Simulation summary

crystal, symmetry, case, experimental value, functional, computed band gap [eV]
aluminum nitride (AlN), -, -, "band gap 6.2 eV (wurtzite, 298 K)", r²SCAN+D3(BJ), 4.96
rhombohedral TiTaNb2Co8 intermetallic, R3m, -, -, DFT (LDA), 0.00
ZnSiN2, P3m1, +0.5% uniaxial strain along [0001], -, GLLB-SC, 1.89
Tl3AsS3, R3m, "+2% biaxial strain in the (11-20) plane, other dimensions held", -, GW (G0W0 from PBE), 1.54
trigonal ordered Sn0.25Si0.75C, P3m1, "+2.25% biaxial strain in the (0001) plane, other dimensions held", -, DFT-PBE, 1.29
orthorhombic PtAgCuAl intermetallic, Pmmm, +1% uniaxial strain along [010], -, DFT-r2SCAN, 0.00
tetragonal ordered Ge0.5Sn0.5O, P4mm, -, -, DFT-HSE06, 1.35
monoclinic ordered WS1.75Te0.25, Cm, -0.8% uniaxial strain along [100], -, vdW-DF2, 0.93
monoclinic Pd3Bi2Se2 (palladium bismuth selenide), C2/m, +3% biaxial strain in the (010) plane, "unstrained Pd3Bi2Se2 (C2/m): band gap 0 eV (a metal, no gap)", DFT-PBE, 0.00
rosiaite-type strontium metaantimonate, -, -, "band gap 5.0 eV (powder, optical)", DFT-HSE06, 4.67
cubic tungsten ditelluride (WTe2), Pa-3, -, "WTe2 (Pmn21): band gap 0.07 eV (nanostructure, 1 layer, micro-focus laser ARPES at 30-40 K)", DFT-HSE06, 0.00
monoclinic InAlS3 (indium aluminum sulfide), Cm, -1% uniaxial strain along [010], -, B3LYP, 2.26
anti-Ruddlesden-Popper Ca4Sb2O, I4/mmm, "-3% biaxial strain in the (001) plane, other dimensions held", -, PBE0@PBE, 2.23
hexagonal silicon pyrophosphate (SiP2O7), P6_3/m, started as P63/m, -, SCAN, 6.74
forsterite (Mg2SiO4), Pnma, +0.75% uniaxial strain along [100], "unstrained Mg2SiO4 (forsterite, Pnma): band gap 8.7 eV (300 K, normal-incidence specular reflectance)", HSE06@PBE, 6.71
wurtzite GaAs, P63mc, -, GaAs (phase not stated): band gap 1.4 eV (cesiated surface), DFT (LDA), 0.16